Simulation summary

P2Te2SeS (space group P-1) / DFT-r2SCAN / atomic volume 29.1 Å³ per atom
Zn2SiO4-V (space group Imma) / DFT-r2SCAN / atomic volume 9.9 Å³ per atom [observed: volume = 9.90 Å³/atom (diffraction)]
Cd3STe2 (space group Imm2), -1% biaxial strain in the (001) plane / Stillinger-Weber (force field) / atomic volume 30.3 Å³ per atom
Hg2Sn2Bi3As (space group C2) / PET-OMAD-S (machine-learned potential) / atomic volume 33.1 Å³ per atom
Al6InN7 (space group R3m) / DFT-r2SCAN / atomic volume 11.1 Å³ per atom
Pd10MoTa (space group C2/m) / DFT-r2SCAN / atomic volume 15.0 Å³ per atom
Bi2O2Te (space group I4/mmm) / LAK / atomic volume 21.4 Å³ per atom
Ba2La2Ag2SeS5 (space group Cm) / DFT-r2SCAN / atomic volume 27.2 Å³ per atom
MoO3 (space group Cc) / DFT-r2SCAN / atomic volume 13.7 Å³ per atom [observed: MoO3 (Pnma): volume = 12.68 Å³/atom (diffraction)]
Y2OSeF2 (space group R-3m) / PET-OMat-S (machine-learned potential) / atomic volume 15.9 Å³ per atom
beta-Sn (space group I41/amd) / DFT-r2SCAN / atomic volume 27.6 Å³ per atom [observed: volume = 27.05 Å³/atom (diffraction)]
monoclinic Ga2S3 / PET-OMat-S+D3(BJ) (machine-learned potential) / atomic volume 21.3 Å³ per atom [observed: volume = 21.34 Å³/atom (294 K, diffraction)]
InMnNO (space group Pmc21) / DFT-PBEsol (remark: not the ground state) / atomic volume 14.2 Å³ per atom
CaPdTe (space group I41md) / DFT-PBEsol / atomic volume 24.4 Å³ per atom
Al2ZrB6 (space group R-3m) / DFT-PBEsol / atomic volume 9.2 Å³ per atom
Al2CO (space group R-3m), biaxial ε∥ = +2%, (11-20) plane / DFT-r2SCAN / atomic volume 10.2 Å³ per atom
Hg3PI3 (space group Pm) / DFT-r2SCAN / atomic volume 36.3 Å³ per atom
AlNiPtMg (space group F-43m) / HISS / atomic volume 13.7 Å³ per atom
Li2CaSiSe4 (space group I-4) / DFT-HSE06 / atomic volume 26.2 Å³ per atom
ordered RbLiSe0.5Te0.5 (space group P4mm) / PET-OMAD-S (machine-learned potential) / atomic volume 28.5 Å³ per atom
ordered Hf0.5Ti1.5Cu (space group P4mm) / PET-OMat-S (machine-learned potential) / atomic volume 16.2 Å³ per atom
ordered Mg0.5Cd0.5S0.5Te0.5 (space group Pmm2), biaxial ε∥ = -1.5%, (001) plane / DFT-PBEsol / atomic volume 28.1 Å³ per atom
Pb3Y6O2 (space group I4/mmm) / MACE-MPA-0 (machine-learned potential) / atomic volume 25.2 Å³ per atom
AlIn2Sb3 (space group Cm) / r2SCANh+SOC / atomic volume 32.9 Å³ per atom
scheelite VScO4, biaxial ε∥ = +1.5%, (001) plane / DFT-r2SCAN / atomic volume 10.6 Å³ per atom [observed: unstrained VScO4 (I41/amd): volume = 11.72 Å³/atom (diffraction)]
ordered Cd0.2Zn0.8Se0.8Te0.2 (space group R3m), P = 2 GPa / DFT (LDA) / atomic volume 23.2 Å³ per atom
NbTiZr2Ge2 (space group P-4m2) / DFT-HSE06 / atomic volume 18.2 Å³ per atom
Zn5HgS4Te2 (space group Cm) / PET-MAD-S 1.6 (machine-learned potential) / atomic volume 23.4 Å³ per atom
W2CrMo3 (space group Amm2) / DFT-PBEsol / atomic volume 14.8 Å³ per atom
ordered In0.25Ga0.25Al0.5P (space group P-42m), uniaxial strain ∥ [001]: +2.4% / PET-OMAD-S (machine-learned potential) / atomic volume 21.7 Å³ per atom
Al4Ga2N5P (space group P3m1), biaxial ε∥ = +0.75%, (11-20) plane / DFT-PBEsol / atomic volume 12.2 Å³ per atom
IrBaSiO6 (space group P312) / SevenNet-l3i5 (machine-learned potential) / atomic volume 14.2 Å³ per atom